Calculated properties

Within HISS+SOC, TlSe-type GaInSe2 in I4/mcm (at 2 GPa) is found to have a volume of 24.5 Å³ per atom.
Mn2GeSe4 in I-42m was studied in MACE-MPA-0 (machine-learned potential), where its volume equals 26.3 Å³ per atom. Measurements on Mn2GeSe4 (Pnma) find a volume of 23.35 Å³/atom (diffraction).
SnTe2 in P6_3mc (-1% biaxial strain in the (0001) plane) was studied in r2SCAN+rVV10, where its volume equals 31.8 Å³ per atom.
Within rVV10, C8H7BrO2 in P-1 (+1% biaxial strain in the (001) plane) is found to have a volume of 10.5 Å³ per atom. As measured, unstrained C8H7BrO2 (P-1) has a volume of 10.70 Å³/atom (173 K, diffraction).
Hg3Ag in Pmm2 was studied in r2SCAN, where its volume equals 22.1 Å³ per atom.
Within r2SCAN, Pt6SnTa in P4/mmm is found to have a volume of 16.0 Å³ per atom.
Within r2SCAN, rock-salt VN in Fm-3m (at 4 GPa) is found to have a volume of 8.6 Å³ per atom. In experiments on VN (Fm-3m) at ambient pressure, the volume is 8.82 Å³/atom (293 K, diffraction).
Ba3Co in Cmmm was studied in PBEsol, where its volume equals 43.3 Å³ per atom.
CeMgP2Pd2 in P-3m1 was studied in N12, where its volume equals 16.4 Å³ per atom.
Ta3W5 in R32 was studied in r2SCAN, where its volume equals 16.9 Å³ per atom.
Within PBEsol, F2HgMn in C2/m (+1% biaxial strain in the (001) plane) is found to have a volume of 18.8 Å³ per atom.
Ca2CrAs3 in P-1 was studied in r2SCAN, where its volume equals 23.1 Å³ per atom.
Within SevenNet-0 (machine-learned potential), SeTi in Pnma (-3.6% biaxial strain in the (001) plane) is found to have a volume of 17.1 Å³ per atom. In experiments on unstrained SeTi (Pnma), the volume is 17.56 Å³/atom (diffraction).
Within HSE06, BaGa4O7 in Pmn21 (+1% biaxial strain in the (001) plane) is found to have a volume of 15.1 Å³ per atom.
Sr2Ag2TiSe5 in C2/m was studied in SevenNet-l3i5 (machine-learned potential), where its volume equals 25.0 Å³ per atom.
Ba3O9TaTi2 in P-3m1 was studied in MACE-MPA-0 (machine-learned potential), where its volume equals 13.6 Å³ per atom.
MgCd3Te4 in I-42m (+1.5% biaxial strain in the (110) plane) was studied in PBEsol, where its volume equals 34.5 Å³ per atom.
Within OFR2, Na2PdSe2 in Cmc2_1 is found to have a volume of 21.9 Å³ per atom.
Within r2SCAN0, CaH2 in Fm-3m (-0.5% biaxial strain in the (001) plane) is found to have a volume of 13.2 Å³ per atom. Experimentally, unstrained CaH2 (Pnma) has a volume of 12.25 Å³/atom (150 K, diffraction).
C18H8N4O2 in P2_1/c was studied in MACE-MPA-0+D3(BJ) (machine-learned potential) (remark: doubtful: it relaxed to a cell whose proportions differ from the given one's by over 8%), where its volume equals 10.0 Å³ per atom. Experimentally, it has a volume of 10.16 Å³/atom (296 K, diffraction).
FeGaMn in Pnma was studied in r2SCAN, where its volume equals 13.2 Å³ per atom.
Within MACE-MPA-0 (machine-learned potential), Mn3NiPt4 in Cmmm (+2.4% uniaxial strain along [100]) is found to have a volume of 14.6 Å³ per atom.
Within r2SCAN+D3(BJ), MgO3Si in P2_1/c (+2% biaxial strain in the (100) plane) is found to have a volume of 10.6 Å³ per atom. In experiments on unstrained MgO3Si (Pbca), the volume is 10.43 Å³/atom (diffraction).
Within HSE06, MgBAsO5 in P3121 is found to have a volume of 10.3 Å³ per atom.
Within PET-OMAD-S (machine-learned potential), HgS in P42/mnm is found to have a volume of 26.6 Å³ per atom. When HgS (F-43m) is measured, the volume is 25.05 Å³/atom (diffraction).
CaS2 in Pa-3 was studied in r2SCAN+D3(BJ), where its volume equals 24.0 Å³ per atom.
Within PBEsol, D019 Fe3Ge in P6_3/mmc (spins parallel) is found to have a volume of 11.5 Å³ per atom. In experiments on Fe3Ge (P63/mmc), the volume is 12.21 Å³/atom (diffraction).
Within EAM (force field), PdPt2Ta3 in P4/mmm (remark: doubtful: it relaxed to a cell whose proportions differ from the given one's by over 8%) is found to have a volume of 16.6 Å³ per atom.
Within SCAN+rVV10, FeSeTe in P2/m is found to have a volume of 18.6 Å³ per atom.
Within rev-vdW-DF2, CaNaSnTl in F-43m is found to have a volume of 27.5 Å³ per atom.
Co2Ag2Rh3 in Cm was studied in PBEsol, where its volume equals 13.6 Å³ per atom.
Within r2SCAN, NbRhV4 in F-43m (+1.5% uniaxial strain along [001]) is found to have a volume of 14.3 Å³ per atom.